{"compound": "MgSnAs2", "system": "(11-20) film, about 9 Å thick (on the ordered crystal's own axes)", "method": "DFT (PBE)", "computed minimum vertical band gap [eV]": 0.558}
{"compound": "rhombohedral ordered GaTe0.5Se0.5", "space_group": "R3m, #160", "method": "r2SCAN+D4", "computed minimum vertical band gap [eV]": 0.854, "measured": "GaTe0.5Se0.5 (alloy, monoclinic, C2/m): band gap = 1.8 eV (nanostructure, photoluminescence)"}